Calculated properties

DFT-PBEsol run on anatase-type zirconium oxide finished: average volume per atom = 14.1 Å3/atom [experiment: ZrO2 (P21/c): volume 11.88 Å³/atom (diffraction)]
PET-OMAD-S (machine-learned potential) run on AgInCuSn (No. 6), uniaxial [001] strain of -3%, laterally clamped finished: E_strain = 4.498 meV/atom, uniaxial stress (tension positive) = -2.609 GPa
DFT-PBEsol run on AgGaC (No. 216) (remark: doubtful) finished: lowest q = 0 optical phonon frequency ν_opt (minus sign if imaginary) = -95.63 cm^-1
PET-OMAD-S (machine-learned potential) run on Ba3Sc2S6 (No. 139) finished: ΔHf = -2.07 eV atom⁻¹
DFT-r2SCAN run on YScInN3 (No. 107), -1% isotropic strain within the (100) plane finished: calculated bandgap = 1.00 eV
DFT-r2SCAN run on LaYLu2O6 (No. 155), pressure: 8 GPa finished: electron band mass = 0.58 m0
DFT-PBE run on WGeSiS6 (No. 3) finished: calculated minimum direct band gap = 0.356 eV
DFT-PBEsol run on WNb2Mo3Co7 (No. 160), -0.75% isotropic strain within the (11-20) plane finished: net magnetic moment μ = 0.13 μB per atom
DFT (LDA) run on B2NP (No. 187), keeping the B2NAs lattice (remark: doubtful) finished: GH = 24.99 GPa, Hill-averaged Young's modulus = 66.94 GPa, single-crystal elastic constant C11 = 253.1 GPa, single-crystal elastic constant C12 = 231.7 GPa, single-crystal elastic constant C13 = -10.41 GPa, single-crystal elastic constant C33 = 39.75 GPa
DFT-PBE run on CaMn3V4O12 (Im-3) finished: average volume per atom = 10.3 Å3/atom
r2SCAN+rVV10 run on TiVS3Se (No. 156) finished: net magnetic moment μ = 0.16 μB per atom
DFT-HSE06 run on LaCl3 (lanthanum(III) chloride) (No. 176), keeping the LaBr3 lattice finished: calculated bandgap = 5.41 eV [experiment: LaCl3 (hexagonal, P63/m): band gap 7.0 eV (single crystal, Ce-doped)]
DFT-PBE run on Pb2SnTiO6 (No. 160) (remark: doubtful) finished: electron band mass = 0.97 m0
DFT-PBEsol run on Ta2TiVC4 (No. 12), -2.4% [010] uniaxial strain finished: density of electronic states g(E) within roughly 0.2 eV on either side of the Fermi level = 0.397 states/eV per atom, E_strain = 9.867 meV/atom, uniaxial stress (tension positive) = -12.71 GPa
PBE+D3(BJ) run on BiVSe4 (Cm), at 2 GPa finished: average volume per atom = 22.2 Å3/atom
DFT-PBE run on Al3PAsSb (No. 156) finished: a-axis length = 4.113 angstrom, unit-cell edge length c = 10.11 angstrom, mass per unit volume = 3.459 g/cm³, mean distance to the closest neighbouring atom = 2.473 angstrom
DFT-PBE run on L10 NiFe finished: net magnetic moment μ = 1.65 μB per atom [experiment: NiFe (alloy, Fm-3m): saturation moment per atom 1.64 μB (magnetic induction)]
DFT-PBE run on SnGeSi2O8 (C2), -1% uniaxial strain along [100] finished: longest O–X distance (X = first-shell neighbor) = 1.771 angstrom, average lateral strain = 0.193 %
DFT-PBE run on TiSiO4 (titanium orthosilicate) (No. 187), +3% [1-100] uniaxial strain (remark: without LO-TO splitting) finished: top zone-centre optical mode = 1153 cm^-1
EAM (force field) run on AgAl (No. 156) (remark: doubtful: it relaxed to a cell whose proportions differ from the given one's by over 8%) finished: average volume per atom = 16.8 Å3/atom [experiment: AgAl (R-3m): volume 17.18 Å³/atom (diffraction)]
PET-OMat-S+D3(BJ) (machine-learned potential) run on InGa2As3 (P63mc), on the lattice of InGa2Sb3 finished: GH = 25.29 GPa, Hill-averaged Young's modulus = 51.47 GPa, single-crystal elastic constant C11 = 52.89 GPa, single-crystal elastic constant C12 = 3.90 GPa, single-crystal elastic constant C13 = -4.18 GPa, single-crystal elastic constant C33 = 63.17 GPa
DFT-PBE run on Sn3V2O8, sheet finished: electron band mass = 1.29 m0
PET-OMAD-S (machine-learned potential) run on GeSi2N4 (No. 11), +1.6% [001] uniaxial strain finished: E_strain = 2.423 meV/atom, uniaxial stress (tension positive) = 4.421 GPa
DFT-PBEsol run on Cd2ZnTe3 (Cmc21) finished: calculated bandgap = 0.78 eV
MACE-MPA-0 (machine-learned potential) run on In2Al3SbAs4 (No. 8) finished: lowest q = 0 optical phonon frequency ν_opt (minus sign if imaginary) = 40.66 cm^-1
DFT-r2SCAN run on InN (indium(III) nitride), +3% isotropic strain within the (0001) plane finished: E_strain = 21.27 meV/atom, ⟨σ∥⟩ (tension positive) = 7.083 GPa
DFT-PBEsol run on GeSi2C2 (No. 160), +0.8% isotropic strain within the (0001) plane finished: a-axis length = 3.232 angstrom, unit-cell edge length c = 41.51 angstrom, mass per unit volume = 4.054 g/cm³, mean distance to the closest neighbouring atom = 1.964 angstrom, minimum first-shell distance around Si = 1.877 angstrom, longest Si–X distance (X = first-shell neighbor) = 2.357 angstrom
DFT-PBEsol run on Ba2CuCl4I2 (No. 139) finished: a-axis length = 7.395 angstrom, unit-cell edge length c = 10.77 angstrom, mass per unit volume = 4.138 g/cm³, mean distance to the closest neighbouring atom = 2.637 angstrom
DFT-HSE06 run on cubic Ag2O (Pn-3m) finished: calculated bandgap = 1.18 eV [experiment: band gap 1.2 eV]
PBE0@PBE run on ordered Hf0.5Zr0.5S2, sheet finished: calculated minimum direct band gap = 2.921 eV
DFT-PBEsol run on ZrSi4C5 (No. 82) finished: Debye temperature from elastic wave velocities = 746.9 K
PET-OMat-S (machine-learned potential) run on ordered Sn0.375Ge0.625 (No. 156) finished: average volume per atom = 28.5 Å3/atom